Simulation summary

SrRh2SiGe in I4mm by MACE-MPA-0 (machine-learned potential) => mean atomic volume 19.0 Å^3/atom
tetragonal Ag8Ga in I4/mmm, no. 139 by r2SCAN+SOC => mean atomic volume 17.1 Å^3/atom
rhombohedral HfTi3C3Si in R3m, no. 160 by HSE06 hybrid DFT => mean atomic volume 12.1 Å^3/atom
trigonal Ta5Nb in P-3m1, no. 164, ε_[0001] = +1.5%, uniaxial by SevenNet-l3i5 (machine-learned potential) => mean atomic volume 18.3 Å^3/atom
trigonal In3AlN3P in P3m1, no. 156 by PET-OMat-S (machine-learned potential) => mean atomic volume 16.8 Å^3/atom
orthorhombic Cd2LaRh in Cmcm, no. 63 by DFT (PBEsol) => mean atomic volume 21.8 Å^3/atom
trigonal AuCuIn2Bi4 in P3m1, no. 156, -1% isotropic strain within the (0001) plane by PET-OMat-S (machine-learned potential) => mean atomic volume 28.4 Å^3/atom
tetragonal CrV3 in P4/nmm, no. 129 by MS1 => mean atomic volume 12.7 Å^3/atom
rhombohedral Rb2Sn2O3 in R-3m, no. 166 by optB88-vdW => mean atomic volume 24.1 Å^3/atom; vs measured: volume 23.07 Å³/atom (diffraction)
hcp Ru in P63/mmc by LAK => mean atomic volume 14.0 Å^3/atom; vs measured: volume 13.55 Å³/atom (diffraction)
trigonal TiPt2S5Se in P3m1, no. 156 by rev-vdW-DF2 => mean atomic volume 19.2 Å^3/atom
orthorhombic LaPtGe2 in Cmcm, no. 63 by SevenNet-l3i5 (machine-learned potential) => mean atomic volume 21.6 Å^3/atom
rhombohedral TlAgMnSnBr6 in R3, no. 146 by optPBE-vdW => mean atomic volume 31.9 Å^3/atom
tetragonal PtNi4Al5 in P4/m, no. 83, -2% isotropic strain within the (001) plane by SevenNet-l3i5 (machine-learned potential) => mean atomic volume 12.6 Å^3/atom
tetragonal RbMgP in P4/nmm, no. 129 by HSE06 hybrid DFT => mean atomic volume 26.8 Å^3/atom
orthorhombic Zr2TiCo2Si3 in Cmc2_1, no. 36, +2% isotropic strain within the (001) plane by DFT (PBEsol) => mean atomic volume 14.9 Å^3/atom
In2B2PAs3 in Cm, +1.5% biaxial strain in the (010) plane by r2SCAN meta-GGA => mean atomic volume 20.1 Å^3/atom
NaN3 in C2/m by DFT-LDA => mean atomic volume 12.7 Å^3/atom
monoclinic Mg2BeCd2HgSe6 in Pm, no. 6 by r2SCAN meta-GGA => mean atomic volume 25.9 Å^3/atom
rhombohedral Sn2GeS6 in R-3, no. 148, pressure: 1 GPa by rev-vdW-DF2 => mean atomic volume 21.2 Å^3/atom
orthorhombic YNi2B2 in Fddd, no. 70 by DFT (PBEsol) => mean atomic volume 12.0 Å^3/atom
monoclinic Ca2UP2O10 in C2/m, no. 12 by HSE06 hybrid DFT => mean atomic volume 13.1 Å^3/atom
tetragonal YGaO3 in P4mm, no. 99 by rev-vdW-DF2 => mean atomic volume 12.5 Å^3/atom
4H-ZnS in P63mc, -1% uniaxial strain along [0001] by Stillinger-Weber (force field) => mean atomic volume 19.7 Å^3/atom; vs measured: unstrained ZnS (4-layer polytype, P63mc): volume 19.81 Å³/atom (diffraction)
hexagonal Zr6CrSb2 in P-62m, no. 189 by OFR2 => mean atomic volume 21.1 Å^3/atom
monoclinic C8H7SbSe2 in P2_1, no. 4 by r2SCAN+D3(BJ) => mean atomic volume 13.8 Å^3/atom
orthorhombic aluminium tetraoxycarbide (Al4CO4) in Cmc2_1, no. 36, ε_[100] = +0.5%, uniaxial by DFT (PBEsol) => mean atomic volume 12.5 Å^3/atom; vs measured: unstrained Al4CO4 (Cmc21): volume 12.46 Å³/atom (diffraction)
NaAlSe2 in P-3m1 by DFT (PBEsol) => mean atomic volume 20.8 Å^3/atom; vs measured: NaAlSe2 (C2/c): volume 24.88 Å³/atom (diffraction)
trigonal PbZnTe2 in P3m1, no. 156 by r2SCAN meta-GGA => mean atomic volume 36.4 Å^3/atom
infinite-layer LaNiO2, ε_[001] = +2.4%, uniaxial by DFT (PBEsol) (remark: doubtful) => mean atomic volume 12.8 Å^3/atom
monoclinic HfAl2F8 in C2/m, no. 12, +2% isotropic strain within the (010) plane by r2SCAN meta-GGA => mean atomic volume 13.6 Å^3/atom
tetragonal TaV2Ti2Si10 in I4/mmm, no. 139 by DFT (PBEsol) => mean atomic volume 13.5 Å^3/atom